fcc Zr was studied in WC, where its volume equals 22 A^3/atom. Experimentally, Zr (Im-3m) has a volume of 23.72 Å³/atom (diffraction).
WMo2ReSe8 (space group Pmm2) was studied in optB86b-vdW, where its electronic density of states near the Fermi level (within about 0.4 eV) equals 0.226 states/eV per atom.
Within GLLB-SC, berlinite-type GaPO4 (under biaxial strain of +3.6% in the (0001) plane) is found to have a CBM effective mass of 0.54 m_0.
Ta4Nb4As3P5 (space group #6) (uniaxial strain ∥ [100]: +1.6%) was studied in PET-MAD-S 1.6 (machine-learned potential), where its volume equals 17 A^3/atom.
Within DFT-PBEsol, Mg4SnGeSi2N8 (space group #1) (uniaxial strain ∥ [001]: -1%) is found to have a unit-cell parameter a of 5.170 Å, a b-axis lattice constant of 5.495 Å, a length of lattice vector c of 6.571 Å, a ρ_calc of 4.063 g/cm^3, a nearest-neighbor distance averaged over all atoms of 1.867 Å and a smallest first-neighbour distance of nitrogen of 1.736 Å.
InGaBAs3 (space group #156) was studied in DFT-PBEsol, where its ρ_calc equals 5.450 g/cm^3, its nearest-neighbor distance averaged over all atoms equals 2.299 Å, its unit-cell parameter a equals 3.892 Å, its length of lattice vector c equals 9.758 Å and its average first-shell bond length around the As site equals 2.370 Å.
Ge5SiN8 (space group #6) was studied in PBE+D3, where its calculated E_gap equals 2.3 eV.
Ru4GeV (space group #174) was studied in PET-OMat-S (machine-learned potential), where its elastic constant C44 equals 95.34 GPa.
Within revPBE, MgZn5S6 (space group P3m1) is found to have a volume of 21 A^3/atom.
Within DFT-PBEsol, Ga2SbAs (space group #31) is found to have a heat of formation of -0.2 eV per atom.
B1 PbS was studied in DFT-r2SCAN, where its shear modulus (VRH average) equals 33.53 GPa, its E_VRH equals 84.93 GPa, its elastic constant C11 equals 146.3 GPa, its elastic constant C12 equals 17.73 GPa and its elastic constant C44 equals 21.01 GPa. As measured, it has a shear modulus of 31.9 GPa (galena, 298 K, isotropic average), a Young's modulus of 84 GPa (cubic, polycrystal, 293 K, isotropic average from single-crystal data), a C11 of 127 GPa (galena, single crystal, 298 K), a C12 of 29.8 GPa (300 K) and a C44 of 24.8 GPa (300 K).
Within DFT-PBE, InAl3P2As2 (space group #6) is found to have a CBM effective mass of 0.34 m_0.
Within DFT-r2SCAN, TmNiSb (space group F-43m) is found to have a net spin moment of 0.6 μ_B/atom.
Within DFT-PBEsol, NaCl-type InP is found to have an electronic density of states near the Fermi level (within about 0.2 eV) of 0.522 states/eV per atom, a Fermi-surface average of vF of 7.440 10⁵ m/s, a shear modulus (VRH average) of 40.92 GPa, an E_VRH of 105.9 GPa, an elastic constant C11 of 173.6 GPa and an elastic constant C12 of 41.96 GPa. Measurements on InP (F-43m) find a Young's modulus of 89 GPa. Measurements on InP (zincblende, F-43m) find a shear modulus of 36.5 GPa (isotropic polycrystal average).
Ca2SiCO6 (space group #155) (under biaxial strain of -1.2% in the (0001) plane) was studied in DFT-PBE, where its calculated direct gap Eg,dir equals 4.061 eV.
CuO (space group P42/mmc) was studied in DFT-PBEsol, where its heat of formation equals -0.6 eV per atom. Measurements on CuO (monoclinic, C2/c) find a formation enthalpy of -156 kJ/mol.